We ran LDA (VWN) on Mn2CaSb2 [P-3m1] (remark: not the ground state) and found that its density of electronic states g(E) within roughly 0.2 eV on either side of the Fermi level is 1.150 states/eV per atom, its near-EF spin polarization is -38.03 % and its largest on-site spin moment is 2.780 μ_B. As measured, it has an ordered moment of 3.4 μB (for Mn, neutron diffraction).

We ran M08-SO on Cs2SiH6 [Fm-3m] (-2% [001] uniaxial strain) and found that its calculated minimum vertical band gap is 5.484 eV.

When FeTiAs [P-62m] is calculated with r2SCAN, the Hill-averaged Poisson ratio is 0.282, the isotropic aggregate VP is 6.733 km s⁻¹, the S-wave velocity of the polycrystalline material is 3.710 km s⁻¹ and the Debye temperature from elastic constants is 519.7 K.

We ran PBEsol+DMFT on Ru3LiC [Pm-3m] and found that its largest persistent d-electron local moment in the paramagnet is 0.308 μ_B, its largest instantaneous d-shell magnetic moment is 1.587 μ_B and its m*/m_band is 1.434.

We ran r2SCAN on Zr2Hf2CN3 [P3m1] and found that its formation energy from the elements is -1.70 eV per atom.

We ran PBEsol on CdSrBa2Te4 [Imma] (Imma configuration, 46% heteroatomic pairs) and found that its mean atomic volume is 36.6 Å^3/atom.

We ran PBEsol on Li8Ba2Bi3Sb [Pm] and found that its formation energy from the elements is -0.73 eV per atom.

We ran HSE06 on Fe7Rh [Fm-3m] and found that its magnetic moment per atom is 2.82 μ_B/atom.

When LaOs4As12 [Im-3] (-2.4% uniaxial strain along [111], other dimensions held) is calculated with PBEsol, the density of electronic states g(E) within roughly 0.4 eV on either side of the Fermi level is 0.531 states/eV per atom, the E(ε) − E(0) is 8.449 meV per atom and the uniaxial stress (tension positive) is -6.307 GPa.

When C10H8N2S2 [P21/c] (external pressure of 4.5 GPa) is calculated with DSH, the calculated minimum vertical band gap is 4.348 eV.

When PbCa2O3 [P-3m1] is calculated with HSE06, the calculated electronic band gap is 3.06 eV.

When lanthanum bismuthide [Pm-3m] is calculated with PBEsol, the formation energy from the elements is -0.86 eV per atom. In the lab, LaBi (NaCl type, Fm-3m) shows a formation enthalpy of -53 kcal/mol.

We ran PET-OMat-S (machine-learned potential) on Al3Ti2W [Amm2] and found that its mean atomic volume is 15.9 Å^3/atom.

When MoNb3N4 [P-6m2] ((0001) biaxial strain, ε = +1.5%) is calculated with r2SCAN, the out-of-plane strain normal to (0001) is -0.842 %.

When rock-salt BaO [Fm-3m] is calculated with rigid-ion Morse (force field), the mean atomic volume is 20.8 Å^3/atom.

When Lu2NO [Fd-3m] is calculated with SevenNet-l3i5 (machine-learned potential), the mean atomic volume is 13.0 Å^3/atom.

When In3Ag4 [I4mm] is calculated with r2SCAN, the formation energy from the elements is 0.02 eV per atom.

When Mn3Ge [Pm-3m] (parallel spin configuration) is calculated with r2SCAN, the magnetic moment per atom is 2.32 μ_B/atom. Experiment gives Mn3Ge (D0_22, I4/mmm) a saturation moment per atom of 0.23 μB (298 K, composition Mn3.4Ge).

We ran PBEsol on Pb4SrTe5 [R-3m] (+0.8% biaxial strain in the (0001) plane) and found that its mean atomic volume is 34.3 Å^3/atom.

We ran PBEsol on RbGaHf2O6 [P4/mmm] (at 10 GPa) and found that its mean atomic volume is 13.5 Å^3/atom.

When Ga7AlTe3Se5 [P3m1] (at 4 GPa) is calculated with r2SCAN+D3(BJ), the mean atomic volume is 24.2 Å^3/atom.

We ran PBEsol on a sheet of PdNb2Se6 and found that its density of electronic states g(E) within roughly 0.2 eV on either side of the Fermi level is 0.215 states/eV per atom.

When Os9O10 [P-1] is calculated with vdW-DF-C09 (remark: doubtful: it includes the strain energy of another functional's geometry), the formation energy from the elements is -0.38 eV per atom.

When PtAlCu10 [P-62m] (same cell size and shape as Cu10AlIn) is calculated with r2SCAN (remark: doubtful), the refractive index n (λ = 589 nm) is 1.719.